| Compound | Space group | System | experiment | Functional | e-ph resistivity at room temperature (I ∥ ab) [μΩ·cm] | Phonon-limited resistivity along the c axis at room temperature [μΩ·cm] | λ | Electronic MFP λe (T = 300 K) [nm] |
|---|---|---|---|---|---|---|---|---|
| AlCu | R-3m | - | AlCu (C2/m): resistivity 8.7 μΩ cm (295 K); AlCu (body-centered orthorhombic): resistivity 11.4 μΩ cm | PBEsol | 5.257 | 5.921 | 0.317 | 15.03 |
| niobium indium carbide MAX phase | P6_3/mmc | - | - | PBEsol | 17.57 | 33.30 | 0.330 | 7.469 |
| LaAl2Ge2 | P-3m1 | - | - | PBEsol | 15.80 | 86.79 | 0.339 | 8.276 |
| kotulskite (palladium monotelluride) | - | (0001)-plane biaxial strain: +1.5%, cell clamped out of plane | unstrained PdTe (NiAs-type hexagonal, P63/mmc): resistivity 61.7 μΩ cm (single crystal, 300 K, four-probe resistivity); unstrained PdTe (P63/mmc): electron–phonon coupling constant 0.7 (polycrystal, by McMillan's formula, McMillan formula from Tc and a Debye temperature of 200 K) | PBEsol | 26.33 | 18.52 | 0.675 | 5.190 |
| hcp hafnium metal | P6_3/mmc | at 2 gigapascals | Hf (P63/mmc) at ambient pressure: electron–phonon coupling constant 0.34 (by McMillan's formula, from Tc and Debye temperature, mu* = 0.13); Hf (hexagonal, P63/mmc) at ambient pressure: resistivity 32 μΩ cm (single crystal, in the basal plane, 273 K), resistivity 32.7 μΩ cm (single crystal, along c, 273 K) | r2SCAN | 27.20 | 25.35 | 0.381 | 5.668 |
| ε-tantalum(III) nitride | P-62m | at 9 gigapascals | TaN (ε, P-62m) at ambient pressure: resistivity 128 μΩ cm | r2SCAN | 10.20 | 10.60 | 0.110 | 36.84 |
| AuIn2 | Fm-3m | biaxially strained by +1.6% in the (001) plane | unstrained AuIn2 (Fm-3m): resistivity 6.3 μΩ cm (273 K), resistivity 8 μΩ cm (295 K, quoted from Jan et al.) | PBEsol | 7.921 | 8.590 | 0.410 | 14.66 |
| anti-CdI2-type ditantalum carbide | - | at 6 gigapascals | Ta2C (P-3m1) at ambient pressure: resistivity 49 μΩ cm (293 K) | r2SCAN | 14.15 | 11.24 | 0.190 | 18.84 |